DFT results

Formula, Space group, Case, experimental value, Functional, Volume [Å³/atom]
Ti3Mn2N5, I4/mmm, -, -, DFT (r2SCAN), 9.4
Ta2SnSrO7, Ima2, -, -, hybrid DFT (HSE06), 13.6
Ti2BiO6, P-1, -, -, r2SCAN+rVV10, 11.5
V2HfAg2O8, P-3, non-spin-polarized, -, r2SCAN+U, 15.5
ZnCoZr3, Cmmm, -, -, DFT (r2SCAN), 18.7
ZnSr2SiS5, P2_1, -, -, DFT (r2SCAN), 23.5
MoNbO5F, Pm, -, -, r2SCAN+rVV10, 12.4
Rh2Nb2B3, Pnma, -, -, DFT (r2SCAN), 11.5
LaVAl2, R-3m, -, -, DFT (r2SCAN), 21.0
Fe10O13(OH)2Br2, C2, -, -, r2SCAN+U+rVV10, 13.5
ZrGe2N4, R-3, -, -, DFT (r2SCAN), 13.5
dysprosium ferrite (DyFeO3), P6_3cm, -, "DyFeO3 (Pnma): volume = 11.31 Å³/atom (293 K, diffraction)", DFT (r2SCAN), 12.4
WFe2Cu2S5, P2_1/c, -, -, r2SCAN+rVV10, 16.9
aluminum orthophosphate (AlPO4), P-6, -, AlPO4 (P3121): volume = 12.86 Å³/atom (diffraction), DFT (r2SCAN), 16.3
OsNa2F7, Fd-3m, -, -, DFT (r2SCAN), 13.1
Na2WTcO6, P21/c, -, -, hybrid DFT (HSE06), 11.2